Calculated properties

When rhombohedral ordered W0.5Mo0.5Se2 in R3m, #160 is calculated with r²SCAN+rVV10, the mean atomic volume is 20.7 Å^3/atom.
We ran HISS on tetragonal Pd2Si in P4/nmm, #129 and found that its mean atomic volume is 14.4 Å^3/atom. Experiment gives Pd2Si (P-62m) a volume of 13.94 Å³/atom (diffraction).
When rhombohedral W2Si3C5 in R3m, #160 is calculated with HSE12, the mean atomic volume is 11.2 Å^3/atom.
We ran DFT (r2SCAN) on Nb3CuRh2 in C2/m and found that its mean atomic volume is 15.4 Å^3/atom.